{"formula": "RuFeBi2O6", "sg": "#146", "xc": "PET-OMat-S (machine-learned potential)", "bulk modulus B [GPa]": 104}
{"formula": "AlGa2PAs2", "sg": "#156", "xc": "PET-OMAD-S+D3(BJ) (machine-learned potential)", "bulk modulus B [GPa]": 76}
{"formula": "CuAl3", "sg": "#221", "xc": "DFT-r2SCAN", "bulk modulus B [GPa]": 106}
{"formula": "Al2In3P5", "sg": "#160", "xc": "PET-OMat-S (machine-learned potential)", "bulk modulus B [GPa]": 67}
{"formula": "Ni4Pt3Fe3Mn2", "sg": "#6", "xc": "PET-OMat-S (machine-learned potential)", "bulk modulus B [GPa]": 281}
{"formula": "CaPbB4C4", "sg": "I422", "xc": "DFT-PBEsol", "bulk modulus B [GPa]": 131}
{"formula": "TiHfSrBaO6", "sg": "#47", "xc": "DFT-PBEsol", "bulk modulus B [GPa]": 177}
{"formula": "Pt2GeSi", "sg": "#11", "xc": "SevenNet-l3i5 (machine-learned potential)", "bulk modulus B [GPa]": 142}
{"formula": "InCuSe2", "sg": "#160", "measured": "InCuSe2 (chalcopyrite, I-42d): bulk modulus 48 GPa", "xc": "PET-MAD-S 1.6 (machine-learned potential)", "bulk modulus B [GPa]": 55}
{"formula": "CdO", "sg": "#216", "measured": "CdO (Fm-3m): bulk modulus 147 GPa (powder, high-pressure X-ray diffraction)", "xc": "DFT-PBEsol", "bulk modulus B [GPa]": 105}
{"formula": "K4IBr2Cl", "sg": "#139", "xc": "DFT-PBEsol", "bulk modulus B [GPa]": 18}
{"formula": "SnAlN2Br", "sg": "#119", "xc": "DFT-PBEsol", "bulk modulus B [GPa]": 120}
{"formula": "Al2Ga3AsSb4", "sg": "#8", "xc": "PET-OMAD-S (machine-learned potential)", "bulk modulus B [GPa]": 52}
{"formula": "B4Sb3As", "sg": "#215", "xc": "DFT-PBEsol", "bulk modulus B [GPa]": 112}
{"formula": "In5GaAs6", "sg": "Cm", "xc": "PET-OMat-S+D3(BJ) (machine-learned potential)", "bulk modulus B [GPa]": 56}
{"formula": "Pb2Si3Ge5", "sg": "#5", "xc": "PET-MAD-S 1.6 (machine-learned potential)", "bulk modulus B [GPa]": 61}
{"formula": "WSnTe2Se2", "sg": "P-1", "xc": "PET-OMAD-S (machine-learned potential)", "bulk modulus B [GPa]": 27}
{"formula": "Ni2GeSi", "sg": "Pmn21", "xc": "PET-OMat-S (machine-learned potential)", "bulk modulus B [GPa]": 148}
{"formula": "SnGe2Si5", "sg": "#38", "xc": "PET-OMat-S (machine-learned potential)", "bulk modulus B [GPa]": 70}
{"formula": "Sn4Se5S3", "sg": "Cm", "xc": "SevenNet-l3i5 (machine-learned potential)", "bulk modulus B [GPa]": 30}
{"formula": "ZrHf5N6", "sg": "#12", "xc": "PET-OMAD-S (machine-learned potential)", "bulk modulus B [GPa]": 261}
{"formula": "La3Sc", "sg": "Pm-3m", "xc": "DFT-PBEsol", "bulk modulus B [GPa]": 35}
{"formula": "Al2GaScO6", "sg": "#146", "xc": "DFT (LDA)", "bulk modulus B [GPa]": 230}
{"formula": "In2Al3As4Sb", "sg": "R3m", "xc": "PET-OMat-S (machine-learned potential)", "bulk modulus B [GPa]": 54}